{"formula": "A-site-ordered Mn2LaBaO6", "xc": "r2SCAN", "calculated band gap on the k-point mesh, which may exceed the true gap (0 if below 0.1 eV) [eV]": 0.00}
{"formula": "orthorhombic PbBaO3", "xc": "PET-OMat-S (machine-learned potential)", "volume per atom [Å3/atom]": 16.5, "observed": "volume = 15.44 Å³/atom (diffraction)"}
{"formula": "PbMgSSe", "sg": "Pmm2", "xc": "PET-MAD-S 1.6 (machine-learned potential)", "volume per atom [Å3/atom]": 30.5}
{"formula": "HfSn3S7Se", "sg": "P3m1", "xc": "PBE+D3(BJ)", "average electron effective mass [mₑ]": 0.53}
{"formula": "Co2NiAl", "sg": "C2/m", "xc": "PET-OMat-S (machine-learned potential)", "minimum optical phonon frequency ω_min at the Γ point (imaginary modes negative) [cm⁻¹]": 95.88}
{"formula": "VC", "sg": "P63/mmc", "case": "started as wurtzite", "xc": "LDA", "volume per atom [Å3/atom]": 10.1, "observed": "VC (Fm-3m): volume = 9.14 Å³/atom (diffraction)"}
{"formula": "wurtzite CdTe", "sg": "P63mc", "xc": "PBEsol", "volume per atom [Å3/atom]": 34.2, "observed": "CdTe (F-43m): volume = 34.01 Å³/atom (diffraction)"}
{"formula": "V2CaPbO6", "sg": "P4/mmm", "xc": "SevenNet-0 (machine-learned potential)", "incompressibility [GPa]": 151}
{"formula": "RuRhAl2", "sg": "P2/m", "case": "P2/m order", "xc": "PBE", "calculated VBM–CBM gap [eV]": 0.00}
{"formula": "GeSi2O6", "sg": "C2", "case": "-1.2% uniaxial strain along [001]", "xc": "LDA", "volume per atom [Å3/atom]": 12.0}
{"formula": "ZnS", "sg": "P63/mmc", "case": "started as NiAs type", "xc": "PET-MAD-S 1.6+D3(BJ) (machine-learned potential)", "volume per atom [Å3/atom]": 16.1, "observed": "ZnS (16-layer polytype, P63mc): volume = 19.78 Å³/atom (diffraction)"}
{"formula": "AgNaO2", "sg": "C2/m", "case": "+4.5% shear strain between [010] and [100]", "xc": "vdW-DF-C09", "strain energy per atom [meV per atom]": 1.863, "shear stress σ_s [GPa]": 1.027}
{"formula": "β-Si3N4", "sg": "P63/m", "xc": "r2SCAN", "average electron effective mass [mₑ]": 0.50, "observed": "Si3N4 (amorphous): electron mass = 0.5 m_e (film, approximate value)"}
{"formula": "rocksalt ScS", "case": "+3% biaxial strain in the (111) plane", "xc": "PBE", "calculated VBM–CBM gap [eV]": 0.00, "observed": "unstrained ScS (Fm-3m): band gap = 0 eV (a metal, no gap)"}
{"formula": "Sr2TiSnO6", "sg": "P4/mmm", "xc": "PBEsol", "volume per atom [Å3/atom]": 12.7}
{"formula": "ZrCrN2", "sg": "P-3m1", "xc": "HSE06", "remark": "not the ground state", "maximum site-projected spin moment [μ_B]": 2.372}